Simulation summary

Formula  Space group  Case  Theory  Remark  Result  experimental value
ferroelectric LN  R3c  -  SevenNet-0 (machine-learned potential)  without LO-TO splitting  ω_max(Γ) 837 1/cm  LiNbO3 (R-3): highest zone-centre phonon 738 cm⁻¹ (powder, Raman scattering)
Sn2ZrPtS4Se4  -  2D slab, +1.5% in-plane uniaxial strain perpendicular to the shortest lattice vector  r2SCAN  -  E_strain 1.937 meV atom⁻¹; uniaxial stress as force per unit width (positive for tension) 1.032 N/m  -
hafnium orthosilicate (HfSiO4)  Cmmm  -  PBE0  -  computed minimum vertical band gap 4.321 eV  -
Y2CdS4 thiospinel  -  -  PBE0@PBE  -  computed minimum vertical band gap 2.833 eV  -
BaWF6  Fm-3m  -  PBE  -  formation energy per atom -2.87 eV per atom  -
hafnium titanate (HfTiO4)  Pmn21  +3.38% shear, axes [001] and [010]  PBE  -  m_e* 1.13 m₀  -
intermetallic TiMo3Fe8  P3m1  uniaxial strain ∥ [0001]: -0.5%  LDA  -  lattice parameter a 4.603 Å; lattice parameter c 7.415 Å; density 9.550 g/cm³; mean NN distance 2.383 Å; shortest Mo nearest-neighbour distance 2.658 Å; longest Mo bond length in the first coordination shell 2.839 Å  -
hexagonal close-packed yttrium  -  (0001) in-plane biaxial strain of +2.4%  PET-OMat-S (machine-learned potential)  -  E_strain 7.746 meV atom⁻¹; average in-plane normal stress (+ tensile, − compressive) 1.620 GPa  -
Sn2Ge2Se3Te  Pm  -1.5% biaxial strain in the (001) plane  rev-vdW-DF2  -  computed minimum vertical band gap 0.481 eV  -
Pb3Zn3S2Se4  P4mm  -  PET-OMat-S (machine-learned potential)  -  formation energy per atom -0.40 eV per atom  -
barium gallium tantalum oxide (Ba2GaTaO6)  P4/mmm  -  MACE-MPA-0 (machine-learned potential)  -  B_0 141 GPa  -
niobium tin sulfide (NbSnS4)  C2/m  -  SCAN  -  density of states within about 0.2 eV of the Fermi energy 0.407 states/eV per atom  -